Calculated properties

Fe2NiGaN (No. 123)
functional: PET-OMat-S (machine-learned potential)
average volume per atom: 10.9 Å³ per atom

PbZnO2 (P4mm)
functional: DFT-LDA
remark: doubtful: it relaxed to a cell whose proportions differ from the given one's by over 8%
average electron effective mass: 0.58 m_e

WMoCuAl5 (No. 123), Va_Cu^0, 32-atom cell, μi = μi(pure element)
functional: GGA-PBE
formation energy E_f: 1.39 eV

cubic copper diselenide (001), slab thickness = 6.0 Å
functional: DFT-LDA
density of states N(E) averaged over approximately EF ± 0.2 eV: 0.832 states/eV per atom

thallium indium sulfide-III
functional: GGA-PBEsol
average volume per atom: 23.2 Å³ per atom
observed: volume 23.43 Å³/atom (diffraction)

Zn2STe (11-20) (No. 160), slab thickness = 6.1 Å
functional: PET-OMAD-S (machine-learned potential)
E_surf: 0.31 J/m^2

MgCdO2 (No. 123)
functional: HSE
calculated bandgap energy: 1.88 eV

rhenium nitride tetrachloride (ReNCl4) (No. 79), C_N, 1 out of 4
functional: r²SCAN
net spin magnetization integrated over the cell: 1 Bohr magnetons
maximum spin magnetic moment on a single atom: 0.224 Bohr magnetons

CuSnO2 (No. 99), atomically thin sheet, 1 ML
functional: PBEsol+D3(BJ)
remark: doubtful
density of states N(E) averaged over approximately EF ± 0.2 eV: 0.252 states/eV per atom

NiAs-type scandium monotelluride, Y_Sc, +1% biaxial strain in the (0001) plane, 1/18 doping
functional: GGA-PBE
density of states N(E) averaged over approximately EF ± 0.4 eV: 0.743 states/eV per atom

Cu2InAlO4 (No. 164)
functional: GGA-PBEsol
transverse elastic wave velocity in the polycrystal: 2.858 km s⁻¹
Debye temperature from elastic wave velocities: 421.0 K

tsumoite (bismuth monotelluride), Va_Bi^0 (site 1 of 3), Te-rich case, periodic cell with 36 atoms
functional: MACE-MPA-0+D3(BJ) (machine-learned potential)
formation energy E_f: 0.81 eV